Calculated properties

We ran r2SCAN+D3(BJ) on tellurium(II) iodide (P4$_{2}$/mnm) (pressure: 0.5 GPa) and found that its atomic volume is 47 Å^3/atom. When In$_{2}$TeSe (R3m) is calculated with PBE+D3, the ΔE$_{f}$ is -0.4 eV per atom. When HfNb2TiSi4 (R3m) is calculated with r2SCAN, the atomic volume is 17 Å^3/atom. We ran LAK on zincblende cadmium(II) selenide and found that its isotropic shear modulus μ (Hill approximation) is 17.54 GPa, its Young's modulus (Voigt–Reuss–Hill average) is 45.96 GPa, its elastic stiffness coefficient c$_{11}$ is 52.71 GPa, its elastic stiffness coefficient c$_{12}$ is 34.24 GPa and its elastic stiffness coefficient c$_{44}$ is 26.91 GPa. When CdSe (F-43m) is measured, the Young's modulus is 53 GPa (film, on GaSb (211)B substrate, nanoindentation). When CdSe (P63mc) is measured, the shear modulus is 15 GPa (polycrystal, 298 K). When Tl$_{4}$AsF (R$\bar{3}$m) ([11$\bar{2}$0] axis strained uniaxially by +1%) is calculated with PBEsol, the atomic volume is 26 Å^3/atom. When MoNiSi (F-43m) is calculated with SevenNet-l3i5 (machine-learned potential), the atomic volume is 15 Å^3/atom. When Pb$_{2}$SiGe$_{3}$ (P3m1) is calculated with r2SCAN, the atomic volume is 28 Å^3/atom. We ran PBE0@PBE on Mg$_{2}$PCl (R3m) and found that its calculated energy band gap is 1.7 eV. When Ba3MgNb2O9 (P-3m1) (at 7.5 GPa) is calculated with WC, the direction-averaged hole mass m$_{h}$ (harmonic mean) is 1.169 m₀. We ran SCAN on Mo$_{6}$TlTe$_{8}$ (R$\bar{3}$) (keeping the Mo$_{6}$TlSe$_{8}$ lattice) and found that its electronic density of states near the Fermi level (within about 0.4 eV) is 0.389 states/eV per atom. We ran HSE06@PBE on B4N3P (R-3m) (+3% shear strain between [1-100] and [11-20]) and found that its calculated energy band gap is 3.5 eV. We ran PBE+D3(BJ) on divanadium pentoxide (P$\bar{1}$) (+3% equibiaxial strain in (100), other strain components zero) (remark: doubtful) and found that its direction-averaged hole mass m$_{h}$ (harmonic mean) is 2.498 m₀ and its energy relative to the unstrained structure is 20.52 meV/atom. When calcite-type iron(III) borate (ferromagnetic configuration) is calculated with PBEsol, the total magnetic moment per atom is 1.0 Bohr magnetons per atom. We ran CHGNet 0.3.0 (machine-learned potential) on silver plumbite (C2/c) and found that its atomic volume is 19 Å^3/atom. When it is measured, the volume is 17.34 Å³/atom (diffraction). When NbWMo$_{2}$Ge$_{8}$ (Pmmm) is calculated with AM05, the atomic volume is 15 Å^3/atom. We ran PBEsol on MgCd$_{2}$ZnO$_{4}$ (Pm) ([001] axis strained uniaxially by +3%) and found that its m$_{e}$* is 0.14 m₀.